Calculated properties

GW (G₀W₀@PBE) gives HgZn3S2Se2 [P3m1] a calculated lowest direct band-gap energy E_dir of 1.466 eV.
GW (G₀W₀@PBE) gives YGaAl2N4 [P-42m, #111] (using the ScGaAl2N4 cell parameters) a calculated lowest direct band-gap energy E_dir of 4.154 eV.
BLYP predicts that CaCdZnS3 [P3m1, #156] (+1% equibiaxial strain in (0001)) has a calculated lowest direct band-gap energy E_dir of 1.457 eV.
PBE predicts that KMgSb [P4/nmm, #129] has a calculated lowest direct band-gap energy E_dir of 1.266 eV.
GW (G₀W₀@PBE) gives anti-La2O3-type Mg3Sb2 a calculated lowest direct band-gap energy E_dir of 1.675 eV.
HSE06@PBE gives NaSrIn3P4 [P-43m] a calculated lowest direct band-gap energy E_dir of 0.852 eV.
PBEsol gives CsBa2AsCl2 [P-6m2, #187] (+2.25% uniaxial strain parallel to [11-20]) a calculated lowest direct band-gap energy E_dir of 0.924 eV.
r²SCAN predicts that ZnF2 [Fm-3m] has a calculated lowest direct band-gap energy E_dir of 4.922 eV. In experiments on ZnF2 (P42/mnm), the band gap is 7.0 eV.
HSE06@PBE gives pyrochlore Cd2Sb2O7 (-3% equibiaxial strain in (001)) a calculated lowest direct band-gap energy E_dir of 2.195 eV.
rev-vdW-DF2 predicts that PtGeO2 [P4mm, #99] has a calculated lowest direct band-gap energy E_dir of 0.937 eV.
GW (G₀W₀@LDA) gives GeSiO4 [Cmmm, #65] ([010]–[100] shear strain: +4.5%) a calculated lowest direct band-gap energy E_dir of 5.062 eV.
HSE06@PBE gives WMoS4 [P-3m1] a calculated lowest direct band-gap energy E_dir of 2.201 eV. Measurements on Mo0.5W0.5S2 (alloy, 2H, P63/mmc) find a smallest direct gap of 1.94 eV (80 K, reflectance spectroscopy).
HSE06@PBE predicts that LiTaTeO6 [Imma] (on the lattice of LiBiTeO6) has a calculated lowest direct band-gap energy E_dir of 4.530 eV.
HSEsol gives LaCuOSe [P4/nmm, #129] a calculated lowest direct band-gap energy E_dir of 2.666 eV. When it is measured, the band gap is 2.8 eV (direct).
HSE06@PBE gives ZrCl4 [P2/c, #13] (+1.5% equibiaxial strain in (010)) a calculated lowest direct band-gap energy E_dir of 5.221 eV.
GW (G₀W₀@LDA) gives orthorhombic perovskite BaTiO3 a calculated lowest direct band-gap energy E_dir of 4.642 eV. Experiment gives BaTiO3 (tetragonal, P4mm) a smallest direct gap of 3.13 eV (single crystal, 298 K, from k^2 extrapolation, optical absorption edge).
HSE06@PBE gives LiSbO2 [Pmma, #51] (+1% equibiaxial strain in (001)) a calculated lowest direct band-gap energy E_dir of 3.088 eV.
rev-vdW-DF2 predicts that Pb2HgI6 [P3m1, #156] has a calculated lowest direct band-gap energy E_dir of 1.471 eV.
r²SCAN predicts that In7P4As2Sb [Cm, #8] has a calculated lowest direct band-gap energy E_dir of 0.329 eV.
HSE06@PBE predicts that Al8Se5S3 [Pm, #6] ((001)-plane biaxial strain: +2.4%, cell clamped out of plane) has a calculated lowest direct band-gap energy E_dir of 1.830 eV.
PBEsol gives In2AlP3 [I-4m2, #119] a calculated lowest direct band-gap energy E_dir of 1.266 eV.
B3LYP predicts that B2NP [P3m1, #156] has a calculated lowest direct band-gap energy E_dir of 2.579 eV.
PBE0@PBE gives HgMgS2 [P3m1, #156] a calculated lowest direct band-gap energy E_dir of 2.359 eV.
PBEsol predicts that SbSc3O6 [R3, #146] (using the SbIn3O6 cell parameters) has a calculated lowest direct band-gap energy E_dir of 3.043 eV.
PBE0@PBE predicts that hexagonal La2O3 [P-3m1, #164] ([1-100]–[11-20] shear strain: +2.25%) has a calculated lowest direct band-gap energy E_dir of 6.580 eV. As measured, La2O3 (C-form, Ia-3) has an optical gap of 5.6 eV (film, onset of strong absorption, UV absorption edge).
HSE06 predicts that cubic PbHfO3 [Pm-3m] has a calculated lowest direct band-gap energy E_dir of 3.534 eV. Experimentally, PbHfO3 (perovskite, Pbam) has a band gap of 3.4 eV (optical measurement).
r²SCAN+D3(BJ)-ATM predicts that AlCl3 [C2/m, #12] (+2.4% equibiaxial strain in (001)) has a calculated lowest direct band-gap energy E_dir of 5.950 eV.
HSE06@PBE predicts that FeOCl-type ZrNBr (+1.6% equibiaxial strain in (001)) has a calculated lowest direct band-gap energy E_dir of 2.957 eV.
LDA gives PbZnSe2 [P-6m2, #187] (at 1 GPa) (remark: doubtful: the gap is so narrow that the bands may be crossed or inverted) a calculated lowest direct band-gap energy E_dir of 0.114 eV.
vdW-DF-cx gives Na2H3CO4F [P21/m] a calculated lowest direct band-gap energy E_dir of 5.497 eV.
PBE predicts that Ag2TaNbO6 [R-3, #148] has a calculated lowest direct band-gap energy E_dir of 1.514 eV.
PBEsol predicts that Li6NAs [P-6m2] has a calculated lowest direct band-gap energy E_dir of 1.129 eV.